DFT results

MACE-MPA-0 (machine-learned potential) run on Ag2ZnGeTe4 (I-4), shear strain of +2.4% between the [100] and [001] directions finished: wavenumber of the lowest-lying optical phonon at the Brillouin zone centre (negative if imaginary) = 30.91 1/cm
HSEsol run on ordered Hf0.5Zr1.5N (Amm2) finished: computed E_gap = 0.00 eV
HSE06+BSE run on zinc-blende MgSe (F-43m), -1.5% biaxial strain in the (001) plane finished: n at 589 nm including e–h interaction = 2.448 [measured: unstrained MgSe (rock salt, Fm-3m): refractive index = 2.44 (at 589 nm)]
MS1 run on TiHfIr2 (P4/mmm) finished: heat of formation = -0.93 eV per atom
SevenNet-0 (machine-learned potential) run on NbRh3Ge2 (P4/mmm) finished: wavenumber of the lowest-lying optical phonon at the Brillouin zone centre (negative if imaginary) = -48.97 1/cm
WC run on CePt5 (P6/mmm) finished: cell volume per atom = 18.1 A^3/atom [measured: volume = 18.19 Å³/atom (diffraction)]
DD-PBE0 run on half-Heusler HfPtGe, +3.6% [001] uniaxial strain, lateral dimensions fixed finished: computed smallest direct gap = 1.149 eV
DFT (PBEsol) run on Na3Ca3P2Sb (P-62m) finished: heat of formation = -0.77 eV per atom
DFT (PBEsol) run on Hf2Au3Li (P4mm) finished: elastic tensor component C33 = 240.8 GPa, elastic tensor component C44 = 39.22 GPa, directionally averaged bare plasma frequency = 2.895 eV, basal-plane Drude plasma energy ħω_p = 3.253 eV, Drude plasma energy ħω_p along the c axis = 1.993 eV, orientationally averaged ρλ figure of merit = 25.44 10⁻¹⁶ Ω m²
DFT-LDA run on LaGe (Pnma) finished: electronic DOS in a window of about ±0.2 eV centered on the Fermi energy = 0.861 states/eV per atom
rSCAN run on WC-type zirconium monotelluride, under biaxial strain of +1.6% in the (10-10) plane finished: electronic DOS in a window of about ±0.2 eV centered on the Fermi energy = 0.137 states/eV per atom, energy difference ΔE with respect to the unstrained lattice = 6.471 meV/atom, average of the two in-plane principal stresses (tension taken as positive) = 2.762 GPa
PET-OMat-S (machine-learned potential) run on RuCo3Al4 (P4/mmm) finished: wavenumber of the lowest-lying optical phonon at the Brillouin zone centre (negative if imaginary) = 115.0 1/cm
B3LYP run on KLi2As (R3m) finished: computed E_gap = 1.31 eV
r2SCAN meta-GGA run on Ir2B3 (P63/mmc) finished: electronic DOS in a window of about ±0.2 eV centered on the Fermi energy = 0.204 states/eV per atom
PET-MAD-S 1.6 (machine-learned potential) run on HfCu2 (P6/mmm) finished: heat of formation = -0.14 eV per atom
HSE06 hybrid DFT run on Mo2GaC (R3m) finished: electronic DOS in a window of about ±0.2 eV centered on the Fermi energy = 0.361 states/eV per atom, mean carrier speed at the Fermi energy = 5.960 10⁵ m/s
DFT (PBEsol) run on ordered CuAlSe0.5S1.5 (C2), +1% axial strain in the [010] direction finished: wavenumber of the lowest-lying optical phonon at the Brillouin zone centre (negative if imaginary) = 72.94 1/cm
DD-RSH-CAM run on BaTaNbO6 (Cm) finished: computed E_gap = 6.79 eV
rVV10 run on ordered Ge0.5Sn0.5S1.5Te0.5 (P3m1), under biaxial strain of -0.5% in the (0001) plane finished: wavenumber of the lowest-lying optical phonon at the Brillouin zone centre (negative if imaginary) = 24.07 1/cm
HSE06 hybrid DFT run on RuPSe (P21/c), 9 GPa finished: cell volume per atom = 15.3 A^3/atom
DFT-LDA run on InGa2PAs2 (Cm) finished: computed E_gap = 0.38 eV
MS-B86bl run on GaB4As2P2Sb (P1) finished: cell volume per atom = 15.3 A^3/atom
PBE0-1/3 run on ordered GaP0.5As0.5 (P3m1) finished: computed smallest direct gap = 2.765 eV [measured: GaP0.5As0.5 (alloy, F-43m): smallest direct gap = 2.04 eV (polycrystal, 1e+17 carriers per cm³, 300 K, electroreflectance)]
SevenNet-l3i5+D3(BJ) (machine-learned potential) run on ordered Cs0.5K0.5SbO2 (C2) (remark: doubtful: it relaxed to a cell whose proportions differ from the given one's by over 8%) finished: cell volume per atom = 21.9 A^3/atom
r2SCAN meta-GGA run on ordered Ba0.25Ca0.75O (Cmmm), lattice fixed to that of BaSr3O4 finished: computed smallest direct gap = 3.463 eV
GFN1-xTB (tight binding) run on NbPtS3Se (Pm) (remark: doubtful: it relaxed to a cell whose proportions differ from the given one's by over 8%) finished: electronic DOS in a window of about ±0.4 eV centered on the Fermi energy = 0.649 states/eV per atom
DFT (PBEsol) run on AuCu2Sn (Amm2) finished: wavenumber of the lowest-lying optical phonon at the Brillouin zone centre (negative if imaginary) = 39.26 1/cm
GW (G0W0 from HSE06) run on Sr4Zr3PbO12 (Im-3m), lattice fixed to that of Ba4Zr3PbO12 finished: computed smallest direct gap = 4.292 eV
r2SCAN meta-GGA run on Mg2RuZn (Imm2) finished: density = 5.692 g/cm3, mean NN distance = 2.662 Å, a = 3.444 Å, unit-cell edge length b = 4.201 Å, unit-cell parameter c = 8.672 Å, Zn-site bond length averaged over the 14 nearest neighbours = 2.923 Å
DFT (PBEsol) run on ZrNi6Si4 (P-6m2) finished: cell volume per atom = 11.9 A^3/atom
HSE06 hybrid DFT run on RbZnAlBr6 (P312) finished: B_0 = 16 GPa
r2SCAN meta-GGA run on Sc2NiZn3 (R-3m) finished: a = 5.095 Å, unit-cell parameter c = 12.53 Å, density = 6.094 g/cm3, mean NN distance = 2.695 Å